{"compound": "ordered Cd₀.₂₅Hg₀.₇₅S₀.₂₅Te₀.₇₅", "space_group": "Amm2", "method": "GAM", "volume [Å³ per atom]": 36.2}
{"compound": "Zr4AgCu", "space_group": "P4/mmm", "method": "EAM (force field)", "remark": "doubtful: it relaxed to a cell whose proportions differ from the given one's by over 8%; without LO-TO splitting", "maximum zone-center phonon frequency (no LO-TO splitting) [cm⁻¹]": 205}
{"compound": "Y₂ZnAl₃", "space_group": "P6₃/mmc", "method": "r2SCAN", "ρ [g/cm³]": 4.518, "avg. NN distance rNN [Å]": 2.893, "a [Å]": 5.552, "c [Å]": 8.926, "avg. NN distance at the Y site (16 neighbors) [Å]": 3.273}
{"compound": "TiSi₃C₄", "space_group": "P3m1", "method": "GFN1-xTB (tight binding)", "C13 [GPa]": 97.54, "C33 [GPa]": 337.1, "C44 [GPa]": 61.66, "Poisson's ratio (Voigt–Reuss–Hill average)": 0.292, "longitudinal sound speed in the polycrystalline material [km s⁻¹]": 9.698, "vt (polycrystal) [km s⁻¹]": 5.255}
{"compound": "Mg3Ca", "space_group": "Pm-3m", "method": "PET-OMAD-S (machine-learned potential)", "K0 [GPa]": 29}
{"compound": "HfTi₂NbN₄", "space_group": "Pmm2", "method": "PET-OMat-S (machine-learned potential)", "K0 [GPa]": 267}
{"compound": "delafossite PdCoO2", "space_group": "R-3m", "system": "+1.5% uniaxial strain along [1-100]", "experiment": "unstrained PdCoO2 (delafossite, R-3m): band gap = 0 eV (metallic, no gap)", "method": "HISS", "calculated band gap [eV]": 0.00}
{"compound": "TiCd₂", "space_group": "P6/mmm", "method": "HSE06", "volume [Å³ per atom]": 19.9}
{"compound": "Cd₂AlBiO₆", "space_group": "R3", "method": "HSE06", "E_form [eV atom⁻¹]": -1.43}
{"compound": "Ge₇S₅Se₂", "space_group": "R3̄m", "method": "HSE06", "E_form [eV atom⁻¹]": -0.13}
{"compound": "ScAlTa2O8", "space_group": "Cmmm", "method": "PBEsol", "K0 [GPa]": 211}
{"compound": "ScLaSi₂", "space_group": "Amm2", "method": "TM", "calculated band gap [eV]": 0.00}
{"compound": "Sc4PSe3", "space_group": "Pm-3m", "method": "HSE03", "lowest Γ-point phonon frequency excluding acoustic modes (imaginary reported as negative) [cm⁻¹]": 78.83}
{"compound": "TaRuIrRh", "space_group": "Pmmm", "method": "PET-OMat-S (machine-learned potential)", "shear modulus (VRH average) [GPa]": 153.2, "E_VRH [GPa]": 387.6, "Poisson's ratio (Voigt–Reuss–Hill average)": 0.265, "longitudinal sound speed in the polycrystalline material [km s⁻¹]": 5.452, "vt (polycrystal) [km s⁻¹]": 3.083, "Debye temperature from elastic constants [K]": 415.2}
{"compound": "ordered Cs₀.₂₅Rb₀.₇₅Br₂", "space_group": "Cm", "method": "DSH", "calculated band gap [eV]": 3.56}
{"compound": "LiBa2CuSb2", "space_group": "P-6m2", "method": "PBEsol", "remark": "doubtful: the gap is so narrow that the bands may be inverted", "directionally averaged hole effective mass (harmonic mean) [m_e]": 0.124}
{"compound": "Ti2Ni2InSb", "space_group": "I-42d", "method": "HSE06", "E_form [eV atom⁻¹]": -0.56}
{"compound": "A-type Gd₂O₃", "experiment": "Gd2O3 (Ia-3): highest zone-centre phonon = 569 cm⁻¹ (powder, Raman)", "method": "HSE06", "remark": "without LO-TO splitting", "maximum zone-center phonon frequency (no LO-TO splitting) [cm⁻¹]": 479}
{"compound": "SrCu₂GeP", "space_group": "I4mm", "system": "keeping the SrPd₂GeP lattice", "method": "SCAN", "density of states N(E) averaged over approximately EF ± 0.2 eV [states/eV per atom]": 0.262}
{"compound": "AlLa₂Y", "space_group": "P4mm", "method": "HSE06", "calculated band gap [eV]": 0.00}
{"compound": "MnFe2Ni", "space_group": "P4/mmm", "system": "at 2.5 GPa", "method": "AM05", "remark": "doubtful: it relaxed to a cell whose proportions differ from the given one's by over 8%", "volume [Å³ per atom]": 10.1}
{"compound": "Pt₂AgAu", "space_group": "P2/m", "system": "(001) biaxial strain, ε = +2%", "method": "r2SCAN", "remark": "without LO-TO splitting", "maximum zone-center phonon frequency (no LO-TO splitting) [cm⁻¹]": 184}
{"compound": "Lu₂Mg", "space_group": "P6₃/mmc", "system": "keeping the Lu₂In lattice", "method": "r2SCAN", "density of states N(E) averaged over approximately EF ± 0.2 eV [states/eV per atom]": 1.075, "direction-averaged Drude plasma frequency [eV]": 2.493, "intraband plasma energy for polarisation parallel to the basal plane [eV]": 2.547, "Drude plasma energy ħω_p along the c axis [eV]": 2.381, "ρ × λ (directional average) [10⁻¹⁶ Ω m²]": 20.58, "ρλ figure of merit for basal-plane transport [10⁻¹⁶ Ω m²]": 19.69}
{"compound": "BiAuOSe", "space_group": "Cmme", "system": "keeping the YAuOSe lattice", "method": "MACE-MPA-0 (machine-learned potential)", "remark": "without LO-TO splitting", "maximum zone-center phonon frequency (no LO-TO splitting) [cm⁻¹]": 410}
{"compound": "Ca₂Al₂Se₅", "space_group": "Ima2", "method": "PBEsol", "Debye temperature from elastic constants [K]": 257.6}
{"compound": "Ti₃Ir", "space_group": "Fm3̄m", "method": "r2SCAN-L", "remark": "doubtful: the cells may be in different spin or electronic states, so their differences needn't come from the stated change", "E_form [eV atom⁻¹]": -0.51}
{"compound": "Y₂OH₄", "space_group": "R3̄m", "method": "HSEsol", "Debye temperature from elastic constants [K]": 588.9}
{"compound": "ordered BeHgSe₁.₅S₀.₅", "space_group": "Pm", "method": "r2SCAN", "remark": "doubtful", "direction-averaged optical dielectric constant": 7.544, "long-wavelength refractive index n∞ averaged over polarisation directions": 2.747}
{"compound": "Li₃H₃ICl₂Br₃", "space_group": "Cm", "method": "HSE06", "calculated band gap [eV]": 5.54}
{"compound": "BaVPO₆", "space_group": "P312", "experiment": "BaVPO6 (P21/c): volume = 13.70 Å³/atom (diffraction)", "method": "MS1", "volume [Å³ per atom]": 13.0}
{"compound": "In5AlGa2N8", "space_group": "Cm", "method": "HISS", "calculated band gap [eV]": 2.07}
{"compound": "ordered CaSn₀.₅Ge₀.₅Cl₄", "space_group": "P1̄", "method": "rVV10", "K0 [GPa]": 20}